First-principles data

Within DSH, ScSeF [C2/m] (on the lattice of InSeF) is found to have a calculated lowest direct band-gap energy E<sub>dir</sub> of 4.394 eV. Within DD-RSH-CAM, ordered AlAs<sub>0.75</sub>Sb<sub>0.25</sub> [P-4m2] is found to have a calculated lowest direct band-gap energy E<sub>dir</sub> of 1.672 eV. the cesium copper zinc selenide CsCuZnSe<sub>2</sub> [Cmme] was studied in vdW-DF3-opt1, where its calculated lowest direct band-gap energy E<sub>dir</sub> equals 1.959 eV. Sc<sub>3</sub>SbIn<sub>2</sub>F<sub>14</sub> [Imm2] was studied in HSE06, where its calculated lowest direct band-gap energy E<sub>dir</sub> equals 5.115 eV and its median photon energy hν for optical transitions equals 9.319 eV. Within HSE06, Al5Ga3N8 [C222] (+1.5% uniaxial strain along [100], other dimensions held) is found to have a calculated lowest direct band-gap energy E<sub>dir</sub> of 3.703 eV, an elastic strain energy of 3.302 meV/atom and a σ<sub>uniaxial</sub> (tensile > 0) of 8.441 GPa. Mg2InSbN4 [Pmn21] was studied in DD-RSH-CAM, where its calculated lowest direct band-gap energy E<sub>dir</sub> equals 2.560 eV. BiSc<sub>7</sub>O<sub>4</sub>S<sub>8</sub> [I4mm] was studied in HSE06 (remark: doubtful), where its calculated lowest direct band-gap energy E<sub>dir</sub> equals 0.901 eV. the barium scandium oxide Ba<sub>2</sub>Sc<sub>2</sub>O<sub>5</sub> [Pbam] (at 6 GPa) was studied in HSE06, where its calculated lowest direct band-gap energy E<sub>dir</sub> equals 4.454 eV and its median photon energy hν for optical transitions equals 10.46 eV. the nickel platinum oxide NiPtO<sub>3</sub> [R-3] was studied in r2SCAN, where its calculated lowest direct band-gap energy E<sub>dir</sub> equals 2.053 eV. Within GLLB-SC, a 2D sheet of GeBiSbTe₄ is found to have a calculated lowest direct band-gap energy E<sub>dir</sub> of 1.576 eV. the tungsten vanadium oxide WV<sub>2</sub>O<sub>6</sub> [C2] (alternating spin-up and spin-down (110) planes) was studied in HSE06, where its calculated lowest direct band-gap energy E<sub>dir</sub> equals 1.400 eV and its maximum spin magnetic moment on a single atom equals 1.310 Bohr magnetons. As measured, WV2O6 (P42/mnm) has an ordered moment of 0.9 μB (for V, neutron powder diffraction). Within M06-SX, HgPb<sub>3</sub>Se<sub>2</sub>Te<sub>2</sub> [R-3m] is found to have a calculated lowest direct band-gap energy E<sub>dir</sub> of 1.234 eV. InBi<sub>2</sub>O<sub>4</sub>F [C2/m] was studied in HSE06, where its calculated lowest direct band-gap energy E<sub>dir</sub> equals 3.439 eV and its median photon energy hν for optical transitions equals 7.559 eV. Within r2SCAN+D3(BJ), C<sub>6</sub>H<sub>6</sub>N<sub>2</sub>O<sub>4</sub>Se [Cc] is found to have a calculated lowest direct band-gap energy E<sub>dir</sub> of 2.931 eV. Ga<sub>2</sub>AlCu<sub>4</sub>BS<sub>8</sub> [C2] (-1.5% biaxial strain in (001), no Poisson relaxation) was studied in HSE06, where its calculated lowest direct band-gap energy E<sub>dir</sub> equals 2.926 eV. the strontium lanthanum fluoride SrLaF<sub>5</sub> [P4/mmm] was studied in PBEsol+SOC, where its calculated lowest direct band-gap energy E<sub>dir</sub> equals 5.560 eV. Within DD-r2SCANH, Be<sub>7</sub>MgS<sub>5</sub>Se<sub>3</sub> [P3m1] is found to have a calculated lowest direct band-gap energy E<sub>dir</sub> of 5.101 eV and a median photon energy hν for optical transitions of 8.733 eV. C<sub>14</sub>H<sub>18</sub>Br<sub>2</sub>At<sub>2</sub>N<sub>2</sub> [P-1] (-1.5% uniaxial deformation along [100]) was studied in HSE06, where its calculated lowest direct band-gap energy E<sub>dir</sub> equals 3.556 eV. Al<sub>3</sub>BN<sub>4</sub> [P-6m2] was studied in LAK, where its calculated lowest direct band-gap energy E<sub>dir</sub> equals 2.774 eV. MgZn5S4Te2 [R3] was studied in PBEsol+D3(BJ), where its calculated lowest direct band-gap energy E<sub>dir</sub> equals 1.539 eV. ordered Ba<sub>0.5</sub>Sr<sub>0.5</sub>PbSe<sub>2</sub> [P2/m] was studied in RS-DDH, where its calculated lowest direct band-gap energy E<sub>dir</sub> equals 2.116 eV. In2Cu2Hf2Se5S [Pm] was studied in HSE06, where its calculated lowest direct band-gap energy E<sub>dir</sub> equals 0.929 eV. Within HSE06+D3, triclinic niobium trisulfide is found to have a calculated lowest direct band-gap energy E<sub>dir</sub> of 1.476 eV. In experiments on NbS3 (type II, P21/m), the band gap is 0.38 eV (Peierls (CDW) gap 2Δ, below the Peierls transition, resistivity). Within GW (G0W0 from r2SCAN), lead platinum oxide (PbPtO₄) [P2/m] (lattice parameters set to SnPtO₄ values) is found to have a calculated lowest direct band-gap energy E<sub>dir</sub> of 1.380 eV. scandium oxybromide [C2/m] (with the lattice vectors of ScOI) was studied in HSE06+D3(BJ), where its calculated lowest direct band-gap energy E<sub>dir</sub> equals 4.700 eV and its harmonic mean of the directional hole effective masses equals 1.265 mₑ. Within SCAN0, hafnium trisulfide [P2<sub>1</sub>/m] (+1% uniaxial deformation along [010], cell otherwise fixed) is found to have a calculated lowest direct band-gap energy E<sub>dir</sub> of 2.957 eV. In the lab, HfS3 (monoclinic ZrSe3-type, P21/m) shows a smallest direct gap of 2.3 eV (nanostructure, UV-vis-NIR absorption). C6H4BrNO2 [P1] (at 2 GPa) was studied in LDA, where its calculated lowest direct band-gap energy E<sub>dir</sub> equals 2.980 eV. HgPbSSe [P3m1] was studied in r2SCAN, where its calculated lowest direct band-gap energy E<sub>dir</sub> equals 0.979 eV. SrCaZn2Cl8 [I-4] was studied in HSE06, where its calculated lowest direct band-gap energy E<sub>dir</sub> equals 5.963 eV and its median photon energy hν for optical transitions equals 10.85 eV. Cs2SnF6 [Fm-3m] was studied in HISS, where its calculated lowest direct band-gap energy E<sub>dir</sub> equals 9.362 eV. Within HSEsol, CH<sub>7</sub>P<sub>7</sub>O<sub>4</sub> [Pc] (at 4.5 GPa) is found to have a calculated lowest direct band-gap energy E<sub>dir</sub> of 1.864 eV. Within mBEEF, Y4GaScN6 [C2/m] is found to have a calculated lowest direct band-gap energy E<sub>dir</sub> of 1.812 eV.